Simulation summary

Crystal, Symmetry, System, Theory, Remark, Result, experiment
hexagonal Rh, P6₃/mmc, -, MACE-MPA-0 (machine-learned potential), -, volume 14.1 Å³ per atom, Rh (Fm-3m): volume 13.75 Å³/atom (diffraction)
tetragonal CdPbSTe, P4/mmm, external pressure of 0.5 GPa, PBE, -, density of states within about 0.2 eV of the Fermi level 0.147 states/eV per atom, -
trigonal Zn₂CdMg₃O₆, P3m1, -, MACE-MPA-0+D3(BJ) (machine-learned potential), -, bulk modulus 119 GPa, -
monoclinic Nb₂W₂S₃Se₅, Pm, -, PBE, doubtful, density of states within about 0.4 eV of the Fermi level 0.469 states/eV per atom, -
tetragonal TiFe₂SrO₆, P4/mmm, -, LAK, -, net magnetic moment 0.96 μB per atom, -
tetragonal Te₃MoO₁₂, P4/m, -, HSE06, -, computed smallest direct gap 2.371 eV, -
tetragonal Zn₂AuCo, P4/mmm, -, PET-OMat-S (machine-learned potential), -, shear modulus (Hill average) 40.21 GPa; Young's modulus (Hill average) 109.5 GPa; elastic constant C11 152.3 GPa; elastic constant C12 124.2 GPa; elastic constant C13 119.6 GPa; elastic constant C33 158.8 GPa, -
cubic AlW₃, Pm3̄n, -, r2SCAN, -, volume 15.4 Å³ per atom, -
orthorhombic AlInSc₂N₄, Pmmm, external pressure of 5 GPa, PET-MAD-S 1.6 (machine-learned potential), -, volume 10.7 Å³ per atom, -
SeS2, C2, -1% biaxial strain in the (010) plane, r2SCAN+rVV10, -, volume 25.2 Å³ per atom, -
hexagonal Zn₂PCl, P6̄m2, -, PBEsol, -, density of states within about 0.2 eV of the Fermi level 0.147 states/eV per atom, -
tetragonal HfFe₂BaO₆, P4/mmm, -, MACE-MPA-0 (machine-learned potential), -, volume 12.0 Å³ per atom, -
hexagonal SiGe, P6̄m2, external pressure of 2 GPa, Tersoff (force field), -, volume 20.8 Å³ per atom, -
orthorhombic AlB₃N₄, Imm2, external pressure of 2 GPa, PBEsol+D3(BJ), -, computed smallest direct gap 2.686 eV, -
tetragonal Ti₂HfSr₃O₉, P4/mmm, -, SevenNet-0 (machine-learned potential), -, volume 13.0 Å³ per atom, -
PtS2, Pa-3, -, optB88-vdW, -, volume 17.3 Å³ per atom, PtS2 (P-3m1): volume 18.26 Å³/atom (diffraction)